Computed values

Q: What does B1WC give for ScSn3C3N [Pm]?
A: The theoretical direct band gap is 2.432 eV.

Task: estimate the AM05 result for CaAgPO4 [I-4].
Answer: orientationally averaged electronic relative permittivity ε_r,∞ 2.803, zero-frequency electronic refractive index (directional average) 1.674 and birefringence Δn (n_e − n_o) -0.015

Q: What does N12 give for Cd₃Zn₂STe₄ [R3m, No. 160]?
A: The V/N is 30 Å^3/atom.

Q: What does LAK give for MgZnCdHgSe₄ [I4̄, No. 82] (remark: doubtful: it includes the strain energy of another functional's geometry)?
A: The ΔE_f is -0.8 eV/atom.

Task: estimate the r²SCAN result for Ti₂Mo [I4/mmm, No. 139].
Answer: ΔE_f 0.0 eV/atom

Q: What does PET-OMat-S (machine-learned potential) give for YNi₂SiAs [Fmm2, No. 42]?
A: The V/N is 15 Å^3/atom.

Task: estimate the r2SCAN+rVV10 result for NbS₂Cl₂ [C2/m, No. 12] (remark: doubtful: it includes the strain energy of another functional's geometry).
Answer: ΔE_f -1.3 eV/atom

Task: estimate the r²SCAN result for HfPtS₂Se₂ [C2/m, No. 12].
Answer: m_h* (harmonic average over directions) 0.434 m₀

When CaH2 (Pnma) is measured, the volume is 12.25 Å³/atom (150 K, diffraction).
Q: What does r²SCAN give for cotunnite-type CaH₂ [Pnma, No. 62]?
A: The V/N is 12 Å^3/atom.

Task: estimate the GGA-PBEsol result for In₃AlPAs₃ [Cm, No. 8] (remark: without LO-TO splitting).
Answer: highest phonon wavenumber at q = 0 (without LO–TO splitting) 382 cm^-1

Q: What does r2SCAN+D3(BJ)-ATM give for KCaAt3 [P63/mmc]?
A: The ΔE_f is -1.7 eV/atom.

Q: What does r²SCAN give for Bi₂Si₂O₇ [C2/m, No. 12] (P = 3 GPa) (remark: without LO-TO splitting)?
A: The highest phonon wavenumber at q = 0 (without LO–TO splitting) is 1048 cm^-1.

Task: estimate the AM05 result for MgCdS₂ [R3m, No. 160].
Answer: ΔE_f -1.0 eV/atom

Q: What does HSE give for Mg3CdO4 [P-6m2]?
A: The density ρ is 4.172 g/cm^3, the mean NN distance is 2.061 Å, the unit-cell edge length a is 3.622 Å, the unit-cell edge length c is 8.734 Å and the mean Cd-site bond distance (CN = 5) is 2.189 Å.

Task: estimate the GGA-PBEsol result for Ag₂BiGaTe₄ [I4̄, No. 82].
Answer: V/N 33 Å^3/atom

Task: estimate the HSE result for MgHfO₃ [R3̄, No. 148].
Answer: theoretical direct band gap 6.327 eV

Q: What does GGA-PBEsol give for W₅Mo₃ [P4̄m2, No. 115]?
A: The G_Hill is 129.8 GPa, the isotropic Young's modulus in the Voigt–Reuss–Hill (VRH) scheme is 340.5 GPa, the elastic stiffness constant C11 is 585.7 GPa, the elastic stiffness constant C12 is 157.5 GPa, the elastic stiffness constant C13 is 161.8 GPa and the elastic stiffness constant C33 is 578.7 GPa.

Q: What does AM05 give for orthorhombic CrB (applied [001]–[010] shear of +2.25%) (remark: without LO-TO splitting)?
A: The highest phonon wavenumber at q = 0 (without LO–TO splitting) is 858 cm^-1.

Task: estimate the r2SCAN+SOC result for LaYSc₂Au₄In₄ [C2/m, No. 12].
Answer: N(E) within ~0.4 eV of E_F 0.537 states/eV per atom

Q: What does GGA-PBEsol give for LiInO₂ [P3m1, No. 156]?
A: The total (electronic + ionic) dielectric constant is 11.

As measured, BiTaO4 (Pnna) has a volume of 13.72 Å³/atom (diffraction).
Task: estimate the GGA-PBEsol result for BiTaO₄ [I4₁/a, No. 88].
Answer: V/N 13 Å^3/atom

Q: What does GGA-PBEsol give for HfSnO₄ [I4̄m2, No. 119] (biaxially strained by +1.6% in the (110) plane)?
A: The V/N is 14 Å^3/atom.

Q: What does r²SCAN give for AgCuGa₂O₄ [P6̄m2, No. 187] (biaxially strained by -3.6% in the (0001) plane)?
A: The frequency of the lowest Γ-point optical mode (negative values denote imaginary frequencies) is 43.84 cm^-1.

Q: What does WC give for Ag₂Ga₂STe₃ [C2, No. 5] (P = 4.5 GPa)?
A: The V/N is 25 Å^3/atom.